Calculated properties

crystal & space group & system & functional & result & experiment \\
\hline
LiInTe2 & P3m1 & +1.5% biaxial strain in the (0001) plane & DFT-PBEsol & lattice strain perpendicular to the (0001) planes -1.135 % & - \\
TaMoN2 & P3m1 & -0.5% uniaxial strain along [0001] & PET-OMAD-S (machine-learned potential) & volume 10.2 Å³ per atom & - \\
WIr$_3$O$_8$ & #10 & - & DFT-r2SCAN & crystal density 11.21 g/cc; mean NN distance 1.966 Å; cell parameter a 4.583 Å; unit-cell parameter b 3.115 Å; lattice angle β of the conventional cell 90.80 deg; mean Ir-site bond distance (CN = 6) 2.005 Å & - \\
Pd2GeSi & Pmc21 & +2% uniaxial strain along [001] & MACE-MPA-0 (machine-learned potential) & volume 15.6 Å³ per atom & - \\
Mn$_3$PtN & #166 & +2% biaxial strain parallel to (10-10) & DFT-PBEsol & lattice strain perpendicular to the (10-10) planes -2.995 % & - \\
CdFeC$_2$O$_6$ & #148 & lattice parameters set to CaCdC$_2$O$_6$ values & DFT-PBEsol & largest atomic spin magnetic moment 3.518 μ_B & - \\
L12 LaTl3 & Pm-3m & - & DFT (LDA) & calculated energy gap 0.00 eV & band gap = 0 eV (AuCu3 type, a metal, no gap) \\
Tl$_2$ClBr & #166 & - & WC & arithmetic mean of the Voigt and Reuss shear moduli 8.13 GPa; isotropic Young's modulus in the Voigt–Reuss–Hill (VRH) scheme 21.94 GPa; elastic stiffness constant C$_{11}$ 35.54 GPa; elastic stiffness constant C$_{12}$ 15.46 GPa; elastic stiffness constant C$_{13}$ 22.05 GPa & - \\
ScHfFe$_4$ & #216 & +3% (110) biaxial strain, out-of-plane dimension fixed & DFT-PBEsol & mean NN distance 2.588 Å; minimum distance from Sc to its nearest neighbors 2.864 Å; maximum first-shell Sc–neighbour separation r$_{max}$ 3.047 Å & - \\
Nb$_2$AsP & #8 & under uniaxial strain of +1.6% in the [100] direction, other dimensions fixed & PET-OMAD-S (machine-learned potential) & E(ε) − E(0) 2.921 meV/atom; σ (uniaxial, tension positive) 3.492 GPa & - \\
3C-SiC & #216 & - & optB86b-vdW & arithmetic mean of the Voigt and Reuss shear moduli 185.4 GPa; isotropic Young's modulus in the Voigt–Reuss–Hill (VRH) scheme 431.9 GPa; elastic stiffness constant C$_{11}$ 383.7 GPa; elastic stiffness constant C$_{12}$ 130.3 GPa; elastic stiffness constant C$_{44}$ 239.3 GPa & shear modulus = 192 GPa (zinc blende (3C, beta), quoted earlier experiment), Young's modulus = 450 GPa (polycrystal, CVD, average of commercial grades), C11 = 390 GPa (cubic), C12 = 142 GPa (zinc blende (3C, beta), quoted earlier experiment), C44 = 256 GPa (β, single crystal, 298 K) \\
NaNb$_4$O$_5$F & #123 & -2% biaxial strain parallel to (001) & DFT-r2SCAN & cell parameter a 4.071 Å; c 8.330 Å; crystal density 5.939 g/cc; mean NN distance 2.125 Å; minimum distance from F to its nearest neighbors 2.155 Å; maximum first-shell F–neighbour separation r$_{max}$ 2.155 Å & - \\